Calculated properties

r2SCAN predicts that NbLaBa2O6 (#87) (uniaxial strain ∥ [100]: +1.6%) (remark: without LO-TO splitting) has a highest phonon wavenumber at q = 0 (without LO–TO splitting) of 765 cm-1.

PBEsol predicts that LuYPAsO8 (#119) (remark: without LO-TO splitting) has a highest phonon wavenumber at q = 0 (without LO–TO splitting) of 1028 cm-1.

PBEsol predicts that W2Mo4RuAg (Pmmm) has a density of states N(E) averaged over approximately EF ± 0.2 eV of 1.076 states/eV per atom.

MS-B86bl gives NaCsS (#187) a formation energy from the elements of -1.00 eV per atom.

r2SCAN predicts that B5N2As3 (#44) (remark: doubtful: the gap is so narrow that the bands may be inverted) has a reciprocal of the direction-averaged inverse hole effective mass of 0.257 m₀.

BEEF-vdW gives Al6AsP2Sb3 (#12) a density of states N(E) averaged over approximately EF ± 0.4 eV of 0.373 states/eV per atom.

PBEsol predicts that HfMn3CuZn (R3m) has a mean atomic volume of 12.7 Å3/atom.

HSE06+D3(BJ) gives ordered AlTe0.5S0.5 (#12) a formation energy from the elements of -0.67 eV per atom.

PBEsol gives Sn2Cu (#166) (fixed AuSn2 cell) an average nearest-neighbour interatomic distance of 2.751 Å and a ⟨dNN⟩ (Cu site, 8-fold coordination) of 2.894 Å.

In the lab, TiN (Fm-3m) shows a Debye temperature of 650 K. PET-OMAD-S (machine-learned potential) predicts that TiN (titanium nitride) (#216) has a Debye temperature ΘD from the average sound velocity of 595.2 K.

r2SCAN gives Al4NP2Sb (#115) (+1.6% (110) biaxial strain) a mean atomic volume of 19.5 Å3/atom.

BLYP predicts that ordered Mg0.5Cd0.25Zn0.25O (#115) (remark: doubtful) has a reciprocal of the direction-averaged inverse hole effective mass of 0.752 m₀.

r2SCAN gives In2Ga4N4SbP (#8) a formation energy from the elements of -0.17 eV per atom.

PET-OMAD-S (machine-learned potential) gives PdBaP (#194) a mean atomic volume of 23.6 Å3/atom.

r2SCAN predicts that AlCuSeS (#6) has a mean atomic volume of 25.0 Å3/atom.

As measured, Ir3Nb (Pm-3m) has a volume of 14.75 Å³/atom (diffraction). HSE06 predicts that Cu3Au-type Ir3Nb has a mean atomic volume of 14.7 Å3/atom.